Computed values

Crystal; Symmetry; System; experiment; Functional; Remark; Result
SnGe4S3Te2; R3m; (11-20) surface, 8.1 Å film; -; PBEsol; -; E_vac − E_VBM 4.82 eV
IrAl6Si2; P-62m; (10-10) surface, 17.3 Å film; -; HSE06; -; density of states within about 0.2 eV of the Fermi energy 0.165 states/eV per atom
Sc-Mo-Al-In compound ScMo2Al2In2; No. 44; -; -; LDA; -; "density of states within about 0.4 eV of the Fermi energy 0.521 states/eV per atom; mixing energy relative to ScMo2Al4 and ScMo2In4 in the I4/mmm structure 36.27 meV atom⁻¹"
NaLi2AsO4; No. 31; N_O (site 2 of 3), substitution level 1/16; -; PBEsol; -; energy of substitution 5.16 eV
strontium cadmium nickel oxide SrCdNi6O8; No. 200; -; -; r2SCAN; -; "density of states within about 0.4 eV of the Fermi energy 0.336 states/eV per atom; mixing energy relative to CdNi3O4 and SrNi3O4 in the Pm-3n structure -7.247 meV atom⁻¹"
Zr5NbC5; C2/m; (100) surface, 4.9 Å film; -; PBEsol; -; work function Φ 3.54 eV
Ta-V-Ru-Al compound TaVRuAl; No. 216; -; -; PBEsol+SOC; -; magnetization M 0.71 μ_B/atom
In3Ga5P2Sb6; No. 25; neutral V_P (next to 4 Ga), 32-atom supercell, elemental reference states; -; HSE06; doubtful: it includes the strain energy of another functional's geometry; formation energy E_f 2.38 eV
VOF; No. 92; neutral Li_i, 24-atom supercell, elemental reference states; -; r2SCAN; -; formation energy E_f -0.85 eV
Co-Pd compound Co5Pd3; No. 156; (11-20) facet, film 6.5 angstroms in thickness; -; r2SCAN; -; magnetization M 1.35 μ_B/atom
magnesium phosphide MgP4; No. 2; Pb_P (4-fold site), substitution level 1/24; -; HSE06; doubtful: a hybrid seldom loses a moment, so this one has probably kept a false state from its start; "calculated largest spacing between adjacent energy levels near the Fermi level 0.270 eV; calculated HOMO-LUMO energy gap ΔE_HL 0.000 eV; total spin magnetic moment of the cell 0.000 μB; maximum atom-resolved spin moment 0.000 μB"
Ta-Pt compound TaPt; No. 129; (110) facet, film 11.8 angstroms in thickness; -; r2SCAN; -; density of states within about 0.2 eV of the Fermi energy 0.592 states/eV per atom
NiAl2B2; P4/mbm; -; -; r2SCAN; -; volume per atom 9.6 Å3/atom
calcium tantalum platinum silicide Ca2TaPt3Si4; No. 115; neutral V_Si (site 1 of 3), 40 atoms per supercell; -; HSE06; -; density of states within about 0.4 eV of the Fermi energy 0.327 states/eV per atom
Na2FeBr4; Cmmm; Cl substituting for Br (5-fold site), 25% Cl; -; HSE06; doubtful; "lattice parameter b 11.68 angstrom; c 3.967 angstrom"
yttrium iron fluoride YFeF6; No. 12; two-dimensional structure, 2-layer; -; r2SCAN; -; magnetization M 0.62 μ_B/atom
Zr4GaPN2; No. 187; -; -; PET-OMat-S (machine-learned potential); -; "C44 110.9 GPa; Hill-averaged Poisson ratio 0.244; aggregate compressional wave velocity V_P 6.361 km/s; v_t (polycrystal) 3.699 km/s; elastic Debye temperature θ_D 486.9 K"
TaMoN; P4/nmm; La substituting for Ta, 1 in 8; -; SevenNet-0 (machine-learned potential); -; energy of substitution 1.33 eV
Rb2HOBr; No. 11; (100) facet, film 13.1 angstroms in thickness; -; PBEsol+D3(BJ); doubtful: it includes the strain energy of another functional's geometry; γ_surf 0.30 J m⁻²
Ba2SrCaS4; P2/m; -; -; PET-MAD-S 1.6 (machine-learned potential); -; bulk modulus B_0 51 GPa
Ir-Zn-In compound IrZnIn2; No. 194; -; -; MACE-MPA-0 (machine-learned potential); -; volume per atom 18.8 Å3/atom
VSnS2Se2; No. 6; -; -; HSE06+D3(BJ); -; maximum atom-resolved spin moment 1.569 μB
Zr4GaC2P; P-6m2; -; -; SCAN; -; density of states within about 0.4 eV of the Fermi energy 0.365 states/eV per atom
magnesium thallium manganese fluoride MgTl2MnF6; No. 225; S_F, substitution level 1/18; -; PBEsol+DMFT; -; "largest paramagnetic-state d-shell local moment at long times 4.913 μB; largest instantaneous d-shell moment m_inst 4.922 μB"
Sc5Si2Sb; No. 69; neutral V_Sb, 32 atoms per supercell; -; r2SCAN+SOC; -; density of states within about 0.4 eV of the Fermi energy 1.155 states/eV per atom
Ca2Zn3GaGe4; P-4m2; neutral C interstitial, 30-atom cell; -; AM05; -; density of states within about 0.4 eV of the Fermi energy 0.249 states/eV per atom
Au-Cu-Al compound Au5Cu4Al; No. 123; -; -; r2SCAN+SOC; -; density of states within about 0.4 eV of the Fermi energy 0.281 states/eV per atom
M'-type YTaO4; -; Ir_Ta, substitution level 1/4; undoped YTaO4 (P2/c): band gap = 5.1 eV (powder, absorption edge and luminescence excitation); DD-r2SCANH; doubtful; calculated largest spacing between adjacent energy levels near the Fermi level 2.462 eV
Pt4SSe6Te; No. 8; neutral V_Se (site 4 of 6), 24-atom supercell, elemental reference states; -; rVV10; -; formation energy E_f 1.59 eV
VSe2H; -; neutral Vac_H in a sheet, 48 atoms per supercell; -; r2SCAN; -; electron affinity (EA) 5.02 eV
Hf-Co-Zn compound Hf6CoZn2; No. 189; Nb_Hf (13-fold site), 5.56% Nb substitution; -; PBEsol; -; density of states within about 0.4 eV of the Fermi energy 1.078 states/eV per atom
lanthanum titanium silicide LaTiSi; No. 129; -; -; SCAN+rVV10; -; volume per atom 22.5 Å3/atom